{"formula": "ZrO2", "case": "(100) film, about 10 Å thick, with S for the outermost O", "xc": "PBEsol", "EA [eV]": 5.3}
{"formula": "Si3H", "case": "sheet", "xc": "HSE06@PBE", "EA [eV]": 3.5}
{"formula": "NbTaAg2O6", "sg": "R-3, No. 148", "case": "(11-20) slab, 8.2-Å-thick slab", "xc": "LDA", "EA [eV]": 4.6}
{"formula": "HgGeCl6", "case": "2D sheet", "xc": "PBEsol", "EA [eV]": 5.0}
{"formula": "Ge2Si", "sg": "C2/m, No. 12", "case": "(100) slab, H-terminated 11.9 Å slab", "xc": "PBEsol", "EA [eV]": 3.5}
{"formula": "sinoite (disilicon dinitride oxide)", "case": "(110) slab, 18.8-Å-thick slab", "xc": "PBE", "EA [eV]": 3.0}
{"formula": "molybdenum trioxide-II", "case": "2D sheet, 2L", "xc": "vdW-DF-cx", "EA [eV]": 6.9, "observed": "MoO3 (Pnma): electron affinity = 6.4 eV"}
{"formula": "rutile tin dioxide", "case": "(100) slab, 7.2-Å-thick slab", "xc": "PBEsol", "EA [eV]": 6.3, "observed": "SnO2 (P42/mnm): electron affinity = 4.8 eV"}
{"formula": "SnSSe", "sg": "Pmn21, No. 31", "case": "2D sheet, 2L", "xc": "HSE06", "EA [eV]": 5.1}
{"formula": "zinc-blende SiGe", "sg": "F-43m, No. 216", "case": "(110) slab, H-terminated 21.8 Å slab", "xc": "PBE", "EA [eV]": 3.6}
{"formula": "gamma-indium monoselenide", "case": "2D sheet, 1 layer thick", "xc": "r2SCAN+D4", "EA [eV]": 4.2, "observed": "InSe (layered, R3m): electron affinity = 4.45 eV (few layers)"}
{"formula": "AlAuTe2", "sg": "P3m1, No. 156", "case": "(11-20) slab, 4.4-Å-thick slab", "xc": "LDA", "EA [eV]": 3.6}
{"formula": "β-silicon nitride", "case": "(0001) slab, 5.8-Å-thick slab", "xc": "HSE06", "EA [eV]": 3.4, "observed": "Si3N4 (amorphous): electron affinity = 2.1 eV"}
{"formula": "In2SbBi", "sg": "R3m, No. 160", "case": "(11-20) slab, 9.5-Å-thick slab", "xc": "PBE+rVV10L", "EA [eV]": 4.0}
{"formula": "MoWSe4", "sg": "C2/m, No. 12", "case": "2D sheet, 2L", "xc": "PBE+D3(BJ)", "EA [eV]": 3.8}
{"formula": "ScKBr4", "sg": "Cmmm, No. 65", "case": "(010) slab, 10.6-Å-thick slab", "xc": "PBEsol", "EA [eV]": 4.1}
{"formula": "PbSb2O6-type calcium metaantimonate", "sg": "P-31m, No. 162", "case": "(11-20) slab, 5.3-Å-thick slab", "xc": "PBE", "EA [eV]": 4.8}
{"formula": "PbSnS2", "sg": "P4/mmm, No. 123", "case": "(110) slab, 5.9-Å-thick slab", "xc": "vdW-DF-cx", "EA [eV]": 3.0}
{"formula": "NaBaP", "sg": "P-62m", "case": "(10-10) surface, 13.6 Å film", "xc": "r2SCAN", "EA [eV]": 1.5}
{"formula": "rutile GeO2", "sg": "P42/mnm", "case": "(110) surface, 9.4 Å film", "xc": "PBE", "EA [eV]": 6.1}
{"formula": "In3PAsSb", "sg": "Imm2", "case": "(010) surface, 4.4 Å film", "xc": "HSE06", "EA [eV]": 3.5}
{"formula": "Hf3SeS5", "case": "2D sheet", "xc": "HSE06@PBE", "EA [eV]": 5.4}
{"formula": "LiH", "sg": "Fm-3m", "case": "(001) surface, 16.1 Å film", "xc": "PBE", "EA [eV]": 1.7}
{"formula": "PbZnSSe", "sg": "P63mc", "case": "(10-10) surface, 10.2 Å film", "xc": "LDA", "EA [eV]": 4.3}